DFT results

| crystal | space group | case | theory | remark | result | experimental value |
|---|---|---|---|---|---|---|
| GdVO4 | I41/amd | +1% biaxial strain in the (110) plane | PET-OMat-S (machine-learned potential) | - | volume 14.3 Å³ per atom | unstrained GdVO4 (I41/amd): volume 13.86 Å³/atom (293 K, diffraction) |
| InBNP | No. 38 | - | r²SCAN+rVV10 | - | formation energy 0.55 eV per atom | - |
| rocksalt CaO | - | - | DFT-LDA | - | volume 13.1 Å³ per atom | volume 13.91 Å³/atom (diffraction) |
| K2MoCl3Br3 | R3m | - | PET-OMat-S (machine-learned potential) | - | volume 31.0 Å³ per atom | - |
| Mo4WTaP6 | No. 25 | under biaxial strain of +1.6% in the (010) plane | PET-MAD-S 1.6 (machine-learned potential) | - | volume 15.0 Å³ per atom | - |
| IrTaS4 | No. 31 | under biaxial strain of +1.6% in the (001) plane | HSE06@PBE | - | computed band gap 1.11 eV | - |
| NbTiO4 | No. 65 | - | MACE-MPA-0 (machine-learned potential) | - | volume 11.5 Å³ per atom | - |
| wurtzite AlSb | - | under biaxial strain of -1% in the (10-10) plane | DFT (PBE) | - | lattice constant c 7.161 Å; density 4.141 g/cm³; mean distance to the nearest neighbour 2.682 Å; shortest distance from Al to its first shell of neighbours 2.682 Å; longest distance from Al to its first shell of neighbours 2.692 Å; strain normal to the (10-10) plane 0.636 % | unstrained AlSb (F-43m): density 4.28 g/cm³ |
| NiRu | No. 123 | - | DFT (PBE) | - | lowest optical phonon at the zone centre (negative if imaginary) 175.4 cm⁻¹ | - |
| rocksalt NbC | No. 225 | - | DFT (PBEsol) | - | elastic constant C44 178.3 GPa; Poisson's ratio (Hill average) 0.222; longitudinal speed of sound in a polycrystal 8.805 km/s; transverse speed of sound in a polycrystal 5.266 km/s; elastic Debye temperature 780.0 K | C44 150 GPa (rock salt, single crystal), Poisson's ratio 0.21 (fcc), Debye temperature 740 K (NaCl type, from elastic constants) |
| AlGaInN3 | No. 156 | under biaxial strain of -0.75% in the (0001) plane | DFT (PBE) | - | volume 12.7 Å³ per atom | - |
| Ni3IrSi4 | No. 6 | - | DFT (PBEsol) | doubtful: it includes the strain energy of another functional's geometry | formation energy -0.61 eV per atom | - |
| Na2H2OTe | Pm | -2% uniaxial strain along [010] | DFT (PBE) | - | computed band gap 1.39 eV | - |
| Mg2GeO2Se2 | Cm | -1.5% uniaxial strain along [010] | PET-OMAD-S (machine-learned potential) | - | energy relative to the unstrained cell 1.016 meV/atom; uniaxial stress, positive in tension -1.138 GPa | - |
| ZnTe | No. 216 | under biaxial strain of +3% in the (001) plane | DFT (PBEsol) | doubtful | mean electronic relative permittivity 9.306 | unstrained ZnTe (F-43m): electronic permittivity 7.28 (300 K) |
| BaSrTi2O6 | P4/mmm | at 12 GPa | CHGNet 0.3.0 (machine-learned potential) | - | volume 11.9 Å³ per atom | - |
| AlMg7 | No. 187 | - | vdW-DF-cx | - | formation energy 0.01 eV per atom | - |
| MgH2O2 | - | nanosheet | PBEsol+D3(BJ) | - | mean electron effective mass 0.62 electron masses | - |
| orthorhombic perovskite SnCdO3 | - | - | PBE+D3(BJ) | - | computed smallest direct gap 0.583 eV | optical gap 3.0 eV (at an unstated temperature) |
| TaNbP2 | C2/m | - | DFT-LDA | - | formation energy -0.65 eV per atom | - |
| RuSi2 | No. 225 | - | MS2 | - | volume 15.1 Å³ per atom | - |
| GaZrSrSb | No. 38 | -2% axial strain in the [100] direction | SevenNet-0 (machine-learned potential) | doubtful: it relaxed to a cell whose proportions differ from the given one's by over 8% | volume 27.9 Å³ per atom | - |
| WRu3O8 | Pmmm | +0.5% biaxial strain in the (001) plane | r2SCAN meta-GGA | - | lattice constant a 3.085 Å; lattice constant b 6.475 Å; lattice constant c 6.489 Å; density 7.879 g/cm³; mean distance to the nearest neighbour 1.957 Å; shortest distance from Ru to its first shell of neighbours 1.958 Å | - |
| RuMo | No. 187 | under 2.5 GPa | r2SCAN meta-GGA | - | computed band gap 0.00 eV | Mo0.5Ru0.5 (alloy) at ambient pressure: band gap 0 eV (a metal, no gap) |